DFT results

According to r²SCAN+rVV10, PdPtBi<sub>4</sub> in #14 has a L* of 85, a redness (a*) of 0.00, a CIELAB yellow-blue coordinate b* of 0.00 and a chroma (C*<sub>ab</sub>) of 0.00.

At the r²SCAN level, Rb<sub>2</sub>NaPdF<sub>6</sub> in #139 shows an E above hull of 0.0 meV per atom, an E<sub>coh</sub> of 3.69 eV per atom and a mass per unit volume of 4.40 g cm⁻³. Experimentally, it has a density of 4.38 g/cm³ (tetragonal, 298 K, X-ray).

According to r²SCAN shifted to the HSE06 gap, olivine NaYGeO<sub>4</sub> has a direct absorption onset at α = 1 μm⁻¹ of 5.79 eV, a calculated E<sub>onset</sub> − E<sub>g</sub> of 0.25 eV, a direct absorption onset at α = 10 μm⁻¹ of 6.59 eV, a direct absorption coefficient at 589 nm of 0.00 per μm and an ideal PCE at 0.5 μm absorber thickness (direct transitions only) of 0.0 %.

According to r²SCAN+rVV10 shifted to the HSE06 gap, C<sub>9</sub>H<sub>11</sub>N<sub>3</sub>O<sub>4</sub> in #4 has a direct absorption onset at α = 1 μm⁻¹ of 3.25 eV, a calculated E<sub>onset</sub> − E<sub>g</sub> of 0.38 eV, a direct absorption onset at α = 10 μm⁻¹ of 4.08 eV, a direct absorption coefficient at 589 nm of 0.00 per μm and an ideal PCE at 0.5 μm absorber thickness (direct transitions only) of 1.0 %.

At the r²SCAN+rVV10 level, C4H7KO6 in Cc shows a single-crystal elastic constant C46 of -3.7 GPa.

At the r²SCAN level, MgZr(PO<sub>4</sub>)<sub>2</sub>·4H<sub>2</sub>O in #2 shows a zirconium electric field gradient (V<sub>zz</sub>) of -3.18 ×10²¹ V/m², an EFG asymmetry (Zr) of 0.73, a size of the Zr NMR quadrupolar coupling C<sub>Q</sub> of 13.5 MHz and a highest NQR transition frequency for Zr of 3.74 MHz.

According to r²SCAN+rVV10, C<sub>10</sub>H<sub>8</sub>N<sub>6</sub> in #4 has a G of 7.4 GPa, a Young's modulus of 19.1 GPa, a transverse contraction ratio of 0.30, a mass per unit volume of 1.58 g cm⁻³, a bulk modulus B of 15.2 GPa and a universal anisotropy index (5G_V/G<sub>R</sub> + K<sub>V</sub>/K<sub>R</sub> − 6) of 5.6.

According to r²SCAN+rVV10, Rb<sub>2</sub>HgTeS in #11 has a calculated E<sub>g</sub>^dir (with SOC) of 1.20 eV.

At the r²SCAN level, Nd<sub>4</sub>B<sub>4</sub>O<sub>11</sub>F<sub>2</sub> in #15 shows a CBM effective mass of 3.00 m_0.

At the r²SCAN+rVV10 level, LaZnSb in #156 shows a Fermi-level density of states of 0.025 per eV per atom.

According to r²SCAN, Dy3Ni6Al2 in Im-3m has an average volume per atom of 15.8 Å^3/atom. In the lab, it shows a volume of 16.12 Å³/atom (diffraction).

According to HSE06, PdRh<sub>2</sub>Te<sub>2</sub> in #72 has a calculated fundamental gap including spin–orbit effects of 0.00 eV.